First-principles data

We ran GGA-PBEsol on GeN4O2Si3 in #1 and found that its density ρ is 3.281 g/cm³, its mean nearest-neighbor separation is 1.683 Å, its unit cell dimension a is 4.926 Å, its length of lattice vector b is 5.299 Å, its lattice constant c is 5.311 Å and its average distance d_avg from Si to the 4 nearest atoms is 1.707 Å.

We ran r²SCAN on the (010) surface plane of AgCuS in #62 (slab thickness = 4.0 Å) and found that its IP is 5.45 eV.

We ran GGA-PBE on the (100) surface plane of RuSe2 in #58 (slab thickness = 9.8 Å) and found that its mean nearest-neighbor separation is 2.412 Å, its slab thickness between the outermost nuclei is 9.324 Å and its shortest interatomic distance d_min is 2.353 Å.

When In3Ta5 in #229 is calculated with GGA-PBE, the density of electronic states g(E) within roughly 0.4 eV on either side of the Fermi level is 0.974 states/eV per atom.

When the (010) surface plane of Bi3S2SbTe4 in #8 (slab thickness = 4.2 Å) is calculated with DFT-LDA, the surface energy σ is 0.36 J/m².

When the (111) surface plane of Li2O in #225 (slab thickness = 21.4 Å) is calculated with HSE06@PBE, the IP is 5.23 eV.

We ran GGA-PBEsol on neutral interstitial O (O_i) in ordered Ge0.25Si0.75O2 in #47 (36-atom supercell) and found that its maximum displacement of a host atom from its unrelaxed position is 0.702 Å.

When the (110) surface plane of AlN in #225 (slab thickness = 22.9 Å) is calculated with DFT-LDA, the calculated band gap is 1.21 eV. In the lab, bulk AlN (P63mc) shows a band gap of 6.1 eV (direct).

We ran GGA-PBEsol on the (111) surface plane of Ag in #225 (slab thickness = 9.6 Å) and found that its workfunction is 4.62 eV. In the lab, the (111) surface of Ag (Fm-3m) shows a work function of 4.46 eV (single crystal, (111) face).

We ran PET-OMAD-S (machine-learned potential) on the (11-20) surface plane of AlLiS2 in #160 (slab thickness = 9.5 Å) and found that its surface energy σ is 0.39 J/m².

We ran PBE+D3(BJ) on Bi2Sb2Se3Te3 in Cm and found that its enthalpy of formation is -0.23 eV/atom.

We ran GGA-PBE on molybdomenite (O3PbSe) and found that its mean atomic volume is 16.9 A^3/atom. Measurements on it find a volume of 16.00 Å³/atom (diffraction).

When N replacing O (NO) (5-fold site) in double perovskite CuO6Sr2Te (16.7% N doping) is calculated with PBEsol+D3 (remark: doubtful: the moment doesn't fit the electron count, so bands are partly filled on this k-mesh), the calculated largest eigenvalue gap in the neighborhood of the Fermi level is 0.423 eV and the calculated energy gap between occupied and unoccupied states is 0.000 eV.

We ran GGA-PBEsol on TaP in I41md and found that its unit cell dimension a is 3.310 Å, its lattice constant c is 11.29 Å, its density ρ is 11.38 g/cm³, its mean nearest-neighbor separation is 2.512 Å and its average distance d_avg from Ta to the 6 nearest atoms is 2.517 Å. In experiments on it, a = 3.32, c = 11.34 Å (body-centred tetragonal, non-centrosymmetric, single crystal, 300 K, x-ray diffraction) and the density is 11.15 g/cm³ (tetragonal, theoretical density).

We ran GGA-PBEsol on the (001) surface plane of Ge6Ti2W in #21 (slab thickness = 13.4 Å) and found that its density of electronic states g(E) within roughly 0.2 eV on either side of the Fermi level is 0.634 states/eV per atom.

We ran DFT-LDA on CdMg10Pb in #189 and found that its calculated band gap is 0.00 eV.

We ran HSE06@PBE on the (110) surface of zinc-blende AlAs in F-43m (8.1 Å film) and found that its calculated band gap is 1.83 eV. Measurements on bulk AlAs (cubic, F-43m) find a band gap of 2.16 eV (indirect).

We ran DFT-LDA on InGaSSe in P63mc and found that its incompressibility is 33 GPa.

When ordered Cd0.8Hg0.2Te in #160 is calculated with PW91, the conduction-band effective mass is 0.04 mₑ.

We ran PBE+D3(BJ) on BiSb3Se2Te4 in #8 and found that its unit cell dimension a is 7.302 Å, its length of lattice vector b is 4.216 Å and its lattice constant c is 19.76 Å.

When CGe7Mg7N13 in #146 is calculated with PBE+D3(BJ), the largest atomic spin magnetic moment is 0.277 Bohr magnetons.

When Sn2Si3C4Ge in R3m is calculated with GGA-PBEsol, the unit cell dimension a is 3.402 Å, the lattice constant c is 43.01 Å, the density ρ is 5.111 g/cm³, the mean nearest-neighbor separation is 2.019 Å and the shortest interatomic distance d_min is 1.853 Å.

We ran PET-OMAD-S (machine-learned potential) on Cd3S2Se3Zn2 in #8 and found that its mean atomic volume is 24.3 A^3/atom.

We ran PET-MAD-S 1.6 (machine-learned potential) on the (11-20) surface plane of 2H-AgCoO2 in #194 (slab thickness = 4.3 Å) and found that its surface energy σ is 1.79 J/m².